DFT-PBEsol run on K4CdAs2 (space group R-3m) finished: volume = 37.1 A^3/atom; vs experiment: volume = 38.42 Å³/atom (diffraction)